Computed values

Compound & Space group & Case & Functional & Remark & Result & lab value \\
\hline
CaNbP & No. 129 & - & DFT-PBEsol & - & energy of formation -0.86 eV/atom & - \\
SnSSe & No. 11 & - & evGW0@r2SCAN & - & calculated smallest direct gap 1.926 eV & - \\
CuScS2 & No. 122 & - & GAM & - & calculated smallest direct gap 1.537 eV & CuScS2 (P3m1): smallest direct gap 2.3 eV (optical absorption) \\
Cd2Hg2SeS2Te & No. 6 & - & DFT-PBEsol & - & shear modulus (Hill average) 14.15 GPa; Young's modulus (Hill average) 38.93 GPa; highest zone-centre vibration of the computed cell 262.2 cm⁻¹; energy of mixing from Cd2Hg2Se3Te and Cd2Hg2S3Te in the Pm structure 0.217 meV/atom; Poisson's ratio (Hill average) 0.375; longitudinal speed of sound in a polycrystal 3.268 km/s & - \\
Hf4Mn & I4/m & - & DFT-PBEsol & - & energy of formation -0.05 eV/atom & - \\
MgScAlO4 & No. 74 & - & hybrid DFT (HSE06) & - & density 3.564 g/cm³; mean distance to the nearest neighbour 1.958 Å; lattice constant a 5.856 Å; lattice constant b 6.060 Å; lattice constant c 8.415 Å; mean distance from the Sc site to its 6 nearest neighbours 2.076 Å & - \\
Zr4RuCu & No. 65 & -0.5% biaxial strain in the (100) plane & PET-OMAD-S (machine-learned potential) & - & volume 18.5 Å³/atom & - \\
ScZrNi2 & No. 225 & - & DFT (LDA) & - & energy of formation -0.45 eV/atom & - \\
TeAsI & No. 11 & - & DFT (LDA) & - & volume 31.2 Å³/atom & - \\
Ti4Ru3Ag & Pmmm & - & DFT-PBEsol & - & lowest optical phonon at the zone centre (negative if imaginary) 55.63 cm⁻¹; electron-phonon coupling constant λ 0.385; electrons' mean free path at 300 K 6.306 nm & - \\
ZrCu3S4 & No. 215 & - & HSE12s+SOC & doubtful: the average over energy may be far from the value at the Fermi level itself, and can even change the other way & density of states within about 0.2 eV of the Fermi level 0.880 states/eV per atom & - \\
AuVO3 & No. 148 & - & BLYP & - & mean electron mass 1.86 m_e & - \\
MgCdHg2Se4 & Cm & - & MACE-MPA-0 (machine-learned potential) & without LO-TO splitting & top optical phonon 248 cm-1 & - \\
Al3Tl2P3S3 & No. 6 & - & r2SCAN+SOC & - & volume 23.7 Å³/atom & - \\
RbIO3 & Pmn21 & - & DFT-PBEsol & doubtful & mean distance to the nearest neighbour 2.077 Å & - \\
LiCuInAlTe4 & I-4 & +3% uniaxial strain along [110], other dimensions held & DFT (r2SCAN) & - & energy relative to the unstrained cell 5.443 meV/atom; uniaxial stress, positive in tension 1.869 GPa & - \\
SrTa2Pt2 & No. 139 & - & HSE12s & - & density of states within about 0.2 eV of the Fermi level 0.413 states/eV per atom & - \\
RbCd4P2Bi & No. 166 & - & hybrid DFT (HSE06) & - & energy of formation -0.22 eV/atom & - \\
KNaMgTe2 & No. 119 & - & WC & - & lowest optical phonon at the zone centre (negative if imaginary) 54.58 cm⁻¹ & - \\
scheelite-type YVO4 & - & - & DFT (r2SCAN) & - & energy of formation -3.31 eV/atom & - \\
In2GaP2As & No. 119 & - & r2SCAN50 & - & calculated smallest direct gap 3.425 eV & - \\
NbZn2Ag & P4/mmm & on the lattice of NbAu2Ag & DFT (r2SCAN) & - & mean distance to the nearest neighbour 2.905 Å; mean distance from the Zn site to its 12 nearest neighbours 2.908 Å & - \\
TiIr2Ga & No. 139 & - & DFT (LDA) & - & density of states within about 0.2 eV of the Fermi level 0.253 states/eV per atom; mean Fermi velocity 7.409 10⁵ m/s & - \\
ZnNi2Sb & No. 225 & on the lattice of MgNi2Sb & DFT-PBEsol & - & lowest optical phonon at the zone centre (negative if imaginary) 96.00 cm⁻¹ & - \\
GePb3SiC4Sn & No. 1 & - & PET-OMAD-S (machine-learned potential) & - & highest zone-centre vibration of the computed cell 701.9 cm⁻¹; energy of mixing from GeSi4C4Sn and GePb4C4Sn in the I-4 structure 14.43 meV/atom & - \\
Li2Pd3O4 & No. 71 & - & DFT-PBEsol & doubtful: two programs disagree under PBEsol & mean electron mass 0.85 m_e & - \\
PtPd6Cu & No. 225 & - & hybrid DFT (HSE06) & - & energy of formation -0.07 eV/atom & - \\
LiTl & Pm-3m & - & LDA (VWN) & - & calculated band gap 0.00 eV & - \\
LiMoCl6 & R-3 & - & PET-OMat-S (machine-learned potential) & - & lowest optical phonon at the zone centre (negative if imaginary) 63.97 cm⁻¹ & - \\
WP2 & No. 36 & +4.5% shear strain between [010] and [100] & DFT-PBEsol & - & phonon-limited resistivity at 300 K 37.1 μΩ cm & - \\
Ag3SeO4F & No. 215 & - & HISS & - & lowest optical phonon at the zone centre (negative if imaginary) 48.95 cm⁻¹ & - \\
LiTiPtAl & F-43m & - & DFT-PBEsol & doubtful & hole mass (harmonic mean over directions) 1.146 m_e & - \\